First-principles data

Formula  Space group  System  Theory  Remark  Result  experimental value
LiO (lithium peroxide)  #12  -3.6% uniaxial strain along [010]  GAM  -  energy relative to the unstrained cell 4.036 meV/atom; uniaxial stress, positive in tension -3.297 GPa  -
Gd2In  #194  -  GGA-PBEsol  without LO-TO splitting  top optical phonon 139 cm-1  -
tetragonal potassium niobate  -  -  r2SCAN+rVV10  -  volume 12.8 Å³/atom  volume 12.98 Å³/atom (diffraction)
RbZn4P3  #166  -  M06  -  theoretical band gap 1.75 eV  -
CaBiS3  #12  -  GGA-PBEsol  without LO-TO splitting  top optical phonon 390 cm-1  -
Ta2TiSi2C5  P3m1  -4.5% biaxial strain in the (11-20) plane, other dimensions held  r2SCAN+rVV10+SOC  -  density of states within about 0.2 eV of the Fermi level 0.264 states/eV per atom  -
Fe2P-type dinickel phosphide  -  -  HISS  -  density of states within about 0.2 eV of the Fermi level 0.335 states/eV per atom  -
WTiZr2S8  C2/m  -  PBEsol+DMFT  -  largest lasting moment of a d shell in the paramagnet 0.082 μB; largest instantaneous moment of a d shell 1.472 μB; mass enhancement of the quasiparticles 1.026  -
Ge3S2Te  #164  -  GGA-PBEsol  -  energy of formation -0.19 eV/atom  -
YPt2Zn  #139  -  DFT-LDA  -  volume 16.6 Å³/atom  -
Au2In2Sb  #164  -  r2SCAN+rVV10  -  volume 23.6 Å³/atom  -
Bi2Si2O7  #12  at 12 GPa  DSH  -  theoretical band gap 4.95 eV  -
Mg6TiO8  #225  -  GGA-PBEsol  -  hole mass (harmonic mean over directions) 1.970 m_e; shear modulus (Hill average) 103.3 GPa; Young's modulus (Hill average) 249.9 GPa; elastic constant C11 253.5 GPa; elastic constant C12 88.16 GPa  -
RbNa2P  #166  -  HSE06 hybrid DFT  doubtful: two programs disagree under PBEsol  lattice constant c 17.10 Å  -
AgCuCl6  #148  -  PBEsol+DMFT  -  theoretical band gap 0.42 eV  -
V2CSn MAX phase  -  -  HSE06 hybrid DFT  -  bulk modulus 151 GPa  -
HfTiNS  #186  -  r2SCAN meta-GGA  -  density of states within about 0.2 eV of the Fermi level 0.425 states/eV per atom  -
Ti2MoRu  #123  -  HSE06 hybrid DFT  -  elastic Debye temperature 437.7 K  -
YRu2GeSi  #107  +1% biaxial strain in the (001) plane  HSE12+SOC  -  volume 17.1 Å³/atom  -
Ga3AlSbAs3  Pmm2  -  MACE-MPA-0 (machine-learned potential)  -  shear modulus (Hill average) 28.83 GPa; Young's modulus (Hill average) 74.35 GPa; Poisson's ratio (Hill average) 0.289; Vickers hardness (empirical estimate) 4.354 GPa; longitudinal speed of sound in a polycrystal 4.491 km/s; transverse speed of sound in a polycrystal 2.445 km/s  -
L21 TaNi2Ga  -  -  PET-OMAD-S (machine-learned potential)  -  shear modulus (Hill average) 32.59 GPa; Young's modulus (Hill average) 92.66 GPa; elastic constant C11 209.3 GPa; elastic constant C12 191.7 GPa; elastic constant C44 71.84 GPa; Poisson's ratio (Hill average) 0.422  -
MgAl2Se4  #121  -  GGA-PBEsol  without LO-TO splitting  top optical phonon 411 cm-1  -
LaPt2Zn2  #123  -  MACE-MPA-0 (machine-learned potential)  without LO-TO splitting  top optical phonon 212 cm-1  -
SrPdBr6  #166  -  PET-MAD-S 1.6+D3(BJ) (machine-learned potential)  doubtful: it relaxed to a cell whose proportions differ from the given one's by over 8%  elastic constant C44 25.28 GPa; Poisson's ratio (Hill average) 0.283; longitudinal speed of sound in a polycrystal 2.475 km/s; transverse speed of sound in a polycrystal 1.360 km/s; elastic Debye temperature 144.0 K  -